Simulation summary

When SrSiO₃ [Pm3̄m] is calculated with r²SCAN, the bulk modulus B_0 is 228 GPa. As measured, it has a bulk modulus of 211 GPa (diamond-anvil cell P-V data). We ran r²SCAN on RuOs3 [P63/mmc] and found that its bulk modulus B_0 is 408 GPa. When Co2(TeO3)F2 [Pnma] is calculated with r2SCAN+U, the bulk modulus B_0 is 81 GPa. When WRuB₆ [Imm2] is calculated with r²SCAN, the bulk modulus B_0 is 303 GPa. When BaGaSnH [R3m] is calculated with r²SCAN, the bulk modulus B_0 is 40 GPa. When LiZnPSe₄ [I4̄] is calculated with r2SCAN+rVV10, the bulk modulus B_0 is 29 GPa. We ran r²SCAN on K2CuVSe2S2 [C2] and found that its bulk modulus B_0 is 22 GPa. We ran r²SCAN on Ga₄GeO₄ [I4̄] and found that its bulk modulus B_0 is 85 GPa. We ran r²SCAN on Ag3Zn5Al3 [P3m1] and found that its bulk modulus B_0 is 97 GPa. We ran r²SCAN on MgSc₃N₄ [Pm3̄m] and found that its bulk modulus B_0 is 194 GPa. We ran r²SCAN on Th₂Pa₂O₉ [P3̄m1] and found that its bulk modulus B_0 is 204 GPa. We ran r²SCAN on TaNiGa [F4̄3m] and found that its bulk modulus B_0 is 183 GPa.